Simulation summary

According to SCAN+rVV10, GaZnAgIr (F-43m, #216) has a ΔE_f of -0.13 eV/atom.
At the TM level, Mg4Sb2N (I4/mmm, #139) shows a ΔE_f of -0.51 eV/atom.
At the AM05 level, PbCo4Fe8Ge3 (P-43m, #215) (remark: doubtful: it includes the strain energy of another functional's geometry) shows a ΔE_f of -0.04 eV/atom.
At the PET-OMat-S (machine-learned potential) level, SrMg2Ag (Cmcm) shows a ΔE_f of -0.22 eV/atom.
According to MACE-MPA-0 (machine-learned potential), La4Ca4Sb3As (Amm2, #38) has a ΔE_f of -0.88 eV/atom.
According to rev-vdW-DF2, Ga2Ti6C (P4/mmm, #123) (remark: doubtful: it includes the strain energy of another functional's geometry) has a ΔE_f of -0.51 eV/atom.
According to HSE06, ZrBi3LiNa2S8 (C2/m, #12) has a ΔE_f of -0.96 eV/atom.
At the PBEsol level, SnPtZn2 (Cmc21, #36) shows a ΔE_f of -0.30 eV/atom.
At the MS-PBEl level, SrCu2SnSb2 (P-3m1) shows a ΔE_f of -0.29 eV/atom.
According to HSE06, WMo2N (P63/mmc, #194) (remark: doubtful: it includes the strain energy of another functional's geometry) has a ΔE_f of 0.08 eV/atom.
At the rev-vdW-DF2 level, SnCu2GeS6 (R3, #146) shows a ΔE_f of -0.26 eV/atom.
At the RPA@r²SCAN level, Nb2Ni (Fmmm) shows a ΔE_f of -0.08 eV/atom.
At the PBEsol level, Hg7Se6Te (R3m, #160) shows a ΔE_f of -0.18 eV/atom.
At the rev-vdW-DF2 level, Bi2SSe2 (R3m, #160) shows a ΔE_f of -0.41 eV/atom.
According to PBEsol, TaNiSi2 (Cmcm) (remark: doubtful: it relaxed to a cell whose proportions differ from the given one's by over 8%) has a ΔE_f of -0.39 eV/atom.
At the SevenNet-l3i5 (machine-learned potential) level, NiFe3Cu4 (P-4m2, #115) shows a ΔE_f of 0.09 eV/atom.
According to PBEsol, CrZn3O6 (R3, #146) has a ΔE_f of -1.47 eV/atom.
According to vdW-DF3-opt1, Zn4Cd4Se7Te (P3m1, #156) (remark: doubtful: it includes the strain energy of another functional's geometry) has a ΔE_f of -0.54 eV/atom.
According to r2SCAN, Ga6InAs5P2 (Imm2, #44) has a ΔE_f of -0.45 eV/atom.
According to r²SCAN+D3(BJ), C14H18Ag2Cl4P2 (C2/m, #12) has a ΔE_f of -0.15 eV/atom.
At the rev-vdW-DF2 level, CoAgCl3 (Cmc21, #36) shows a ΔE_f of -0.59 eV/atom.
According to r2SCAN, Pd3Rh3ScY5 (Imm2, #44) has a ΔE_f of -0.90 eV/atom.
According to PET-OMat-S (machine-learned potential), Zr3Ti2Si3 (Cmcm) has a ΔE_f of -0.77 eV/atom.
According to r2SCAN, In2Ga2La2O (I4/mmm, #139) has a ΔE_f of -0.92 eV/atom.
According to PET-OMAD-S (machine-learned potential), In6S4Se2Te3 (Cm) (remark: doubtful: it includes the strain energy of another functional's geometry) has a ΔE_f of -0.41 eV/atom.
At the LAK level, Al5Ru4Ge (Cmmm, #65) (remark: doubtful: it includes the strain energy of another functional's geometry) shows a ΔE_f of -0.69 eV/atom.
Experiment gives YCu (Pm-3m) a formation enthalpy of -39 kJ/mol, or -0.2 eV/atom. At the AM05 level, YCu (Cmcm) (remark: doubtful: it includes the strain energy of another functional's geometry) shows a ΔE_f of -0.21 eV/atom.
At the r2SCAN level, Bi2CoZr2Hf4 (Amm2, #38) shows a ΔE_f of -0.35 eV/atom.
At the PET-OMat-S (machine-learned potential) level, Co9CrSc2 (P4/mmm, #123) shows a ΔE_f of -0.04 eV/atom.
According to PET-MAD-S 1.6 (machine-learned potential), CdMoIr2 (P4/mmm) has a ΔE_f of -0.11 eV/atom.
According to RPA@PBEsol, Co3Ti (Fm-3m, #225) (remark: doubtful: it includes the strain energy of another functional's geometry) has a ΔE_f of -0.11 eV/atom.
According to rVV10, NbYCN (P-6m2, #187) (remark: doubtful: it includes the strain energy of another functional's geometry) has a ΔE_f of -0.93 eV/atom.